GaS2 (P-1); DD-r2SCANH with spin-orbit coupling; smallest vertical gap relative to the band gap Eg, both from DD-r2SCANH: 0.04 eV
orthorhombic Ni4YSi(221) surface (Cmmm), ISPIN = 1; DFT (r2SCAN); surface energy: 2.05 J/m2
monoclinic La4Si2PO8Cl (P21); r2SCAN+rVV10; ΔEf: -3.14 eV/atom
tetragonal DyCsTe4(001) surface (P4/nbm); r2SCAN+rVV10; surface energy: 0.35 J/m2
tetragonal CO2 (I-42d); r2SCAN+rVV10; mass per unit volume: 3.26 g/cc; decomposition energy (negative if stable): 365 meV/atom; crystal binding energy relative to isolated atoms: 5.49 eV/atom [experiment: CO2 (cubic, Pa-3): density 1.56 g/cm³ (194 K)]
orthorhombic HfBaSeS2 (Pnma); hybrid DFT (HSE06); calculated Eg^dir: 1.48 eV; calculated band gap in the presence of spin-orbit coupling: 1.43 eV
Bi3Ga5O12 (Ia-3d); r2SCAN+rVV10; modulus of rigidity: 73 GPa; modulus of elasticity: 191 GPa
Cs2HfO3 (Pnma); r2SCAN+rVV10; modulus of rigidity: 16 GPa; modulus of elasticity: 42 GPa
monoclinic SnCd2GeN4(010) surface (Pc); the study of adsorption in HSE06+D4 (starting from r2SCAN+rVV10's structures); ΔE_S* (HSE06+D4): -0.65 eV
triclinic CaBi6O20P4(001) surface (P-1), against: InP; band alignment (HSE06, as a correction to r2SCAN) (remark: about 1.2 eV more on a face of like energy); HSE06 VBO for holes coming from InP: 1.01 eV
orthorhombic HfSc3N4 (Cmmm); DFT (r2SCAN); modulus of rigidity: 181 GPa; modulus of elasticity: 430 GPa
triclinic MgSiO3 (P-1); PBE0; V/N: 11.0 Å³/atom [experiment: MgSiO3 (Pbca): volume 10.43 Å³/atom (diffraction)]
monoclinic RbSi11P3 (P2/m); r2SCAN+rVV10; mean surface energy of the equilibrium morphology: 0.71 J/m2; area fraction of the dominant facet family in the Wulff shape: 60 %; equilibrium morphology flatness: 2.77; degree of elongation of the equilibrium particle shape: 1.11; Wulff shape sphericity Ψ: 0.74; energy of formation of a 5 nm nanocrystal: 0.016 eV/atom
cubic NiLaSi(100) surface (P213), ISPIN = 1; DFT (r2SCAN); surface energy: 1.29 J/m2
Cd2BeO3 (Cmc21); hybrid DFT (HSE06); calculated electronic band gap: 2.15 eV
tetragonal NbHfC2(001) surface (P4/nmm); DFT (r2SCAN) (remark: on (001), with the saddle 0.01 eV below the gas); energy barrier for dissociating gaseous H2O on the surface (r²SCAN): 0.00 eV
cubic W2La3Li3O12 (Ia-3d); hybrid DFT (HSE06); calculated electronic band gap: 4.70 eV
L12 Al3Y; DFT (r2SCAN); modulus of rigidity: 70 GPa; modulus of elasticity: 165 GPa
cubic Zr3ScN4 (Pm-3m); DFT (r2SCAN); modulus of rigidity: 170 GPa; modulus of elasticity: 418 GPa
trirutile VTa2O6; r2SCANh; calculated electronic band gap: 1.31 eV
tetragonal Au2NiFe4 (I4/mmm); DFT (r2SCAN) (remark: the magnetic order is undecided); total magnetic moment per atom: 1.80 μB per atom
tetragonal Ga4CuAs3S2 (I-4m2); hybrid DFT (HSE06); calculated electronic band gap: 1.17 eV
LiSrAlN2 (P21/c); DFT (r2SCAN); mass per unit volume: 3.90 g/cc; decomposition energy (negative if stable): 41 meV/atom; crystal binding energy relative to isolated atoms: 4.39 eV/atom
monoclinic CaO2 (C2/c), ISPIN = 1; DFT (r2SCAN); V/N: 12.3 Å³/atom
rhombohedral Hg9Te (R3m); r2SCAN+rVV10; mass per unit volume: 11.33 g/cc; crystal binding energy relative to isolated atoms: 0.91 eV/atom; DOS(EF): 0.26 per eV per atom
tetragonal PdBeSe2 (P42/mmc); DFT (r2SCAN); modulus of rigidity: 26 GPa; modulus of elasticity: 71 GPa
tetragonal BiVZr (I4/mmm), ISPIN = 1; r2SCAN+rVV10; ΔEf: -0.19 eV/atom
orthorhombic In6Ni3Te (Fmm2); DFT (r2SCAN); V/N: 19.8 Å³/atom
triclinic Be4Si4SbAs7 (P1); hybrid DFT (HSE06); V/N: 19.5 Å³/atom
orthorhombic SnRbBr2Cl (Pnma); hybrid DFT (HSE06); ΔEf: -1.35 eV/atom
monoclinic Sn7PdSi16O48 (P2); hybrid DFT (HSE06); calculated electronic band gap: 3.35 eV
rhombohedral Hf2CdSrO6 (R-3); DFT (r2SCAN); ΔEf: -3.16 eV/atom